Simulation summary

Compound  Symmetry  System  Theory  Remark  Result  lab value
tetragonal Nb3Ru4Ti  I4/mmm  -  PET-OMat-S (machine-learned potential)  -  volume 15.8 Å³ per atom  -
tetragonal Na2AlH5  P4/mmm  -  HSE06  -  electron effective mass 0.44 electron masses  -
trigonal ordered Cs0.5Na0.5Te0.5Se0.5  P3m1  -  sX-LDA  -  volume 37.3 Å³ per atom  -
B4NAsSb2  P3m1  -  r2SCAN  -  density 5.480 g/cm³; mean distance to the nearest neighbour 1.965 Å; lattice constant a 3.424 Å; lattice constant c 11.21 Å; mean distance from the B site to its first shell of neighbours 2.064 Å  -
cubic Ni7Sn  Fm-3m  -  PBEsol+DMFT  -  theoretical band gap 0.00 eV  -
L12 Fe3Ga  Pm-3m  +0.75% uniaxial strain along [111]  PBEsol  -  density of states within about 0.2 eV of the Fermi level 0.557 states/eV per atom; mean Fermi velocity 2.661 10⁵ m/s; spin polarisation near the Fermi level -7.30 %; largest spin moment on one atom 2.314 μB; energy relative to the unstrained cell 0.536 meV/atom; uniaxial stress, positive in tension 2.384 GPa  unstrained Fe3Ga (Fm-3m): ordered moment 1.7 μB (for Fe)
rhombohedral AlB4Sb3As2  R3m  -  PBEsol  -  lattice constant a 3.591 Å; lattice constant c 47.60 Å; density 5.486 g/cm³; mean distance to the nearest neighbour 2.205 Å; shortest distance from As to its first shell of neighbours 2.061 Å; longest distance from As to its first shell of neighbours 2.171 Å  -
hexagonal TiPt2CoGe2  P-6m2  -  MACE-MPA-0 (machine-learned potential)  -  lowest optical phonon at the zone centre (negative if imaginary) -48.07 cm⁻¹  -
orthorhombic FeCoSi  Pnma  +2.4% biaxial strain in the (010) plane, other dimensions held  HISS  -  magnetic moment 1.31 μB per atom  -
trigonal ordered AuCNTe0.5Se0.5  P3m1  -  SCAN0  -  theoretical smallest direct gap 0.796 eV  -
BeMn2Se2Te  P3m1  -  r2SCAN  not the ground state  elastic Debye temperature 228.0 K  -
orthorhombic HfTiLiCuSn4  Pmm2  -  PET-OMat-S (machine-learned potential)  without LO-TO splitting  highest zone-center phonon 427 cm⁻¹  -
trigonal TaNb6WC4  P3m1  -1% biaxial strain in the (0001) plane  r2SCAN  -  lattice constant a 3.090 Å; lattice constant c 19.82 Å; density 9.831 g/cm³; mean distance to the nearest neighbour 2.173 Å; shortest distance from W to its first shell of neighbours 2.126 Å; longest distance from W to its first shell of neighbours 2.126 Å  -
tetragonal Rb2BaIrO4  I-4m2  on the lattice of K2BaIrO4  r2SCAN  -  theoretical band gap 0.95 eV  -
titanium disulfide  -  free-standing 2D crystal  r2SCAN+SOC  -  ionization energy 6.07 eV  -
Na2ScTiSe4  P2/m  -  r2SCAN  -  mean distance from the Se site to its 6 nearest neighbours 2.818 Å  -
orthorhombic Sn5Pb3Si2  Imm2  on the lattice of Sn5Ge3Si2  r2SCAN  -  density of states within about 0.2 eV of the Fermi level 0.054 states/eV per atom  -
tetragonal tantalum phosphide  I4_1md  -1.5% biaxial strain in the (100) plane  MACE-MPA-0 (machine-learned potential)  -  volume 15.2 Å³ per atom  -
orthorhombic MoIr2Co  Cmcm  -0.75% biaxial strain in the (001) plane  r2SCAN  -  lattice constant a 5.371 Å; lattice constant b 9.239 Å; lattice constant c 4.304 Å; density 16.77 g/cm³; mean distance to the nearest neighbour 2.608 Å; shortest distance from Co to its first shell of neighbours 2.621 Å  -
tetragonal KTl2TaSe4  I-42m  -  PET-OMat-S (machine-learned potential)  -  formation energy -0.78 eV per atom  -
TiNiGe  P-62m  -  TPSS  -  density of states within about 0.2 eV of the Fermi level 0.655 states/eV per atom  -
tetragonal UAsTe  I4/mmm  -  r2SCAN  -  magnetic moment 0.83 μB per atom  saturation moment per atom 0.43 μB (magnetization)
orthorhombic ZnBi2O6  Pnnm  -  r2SCAN  -  reflectance at 589 nm 24.33 %; extinction coefficient at 589 nm 0.853; refractive index at 193 nm 1.910; extinction coefficient at 193 nm 0.610  -
rhombohedral YIrH6  R-3m  -  DD-PBE0  -  theoretical band gap 2.75 eV  -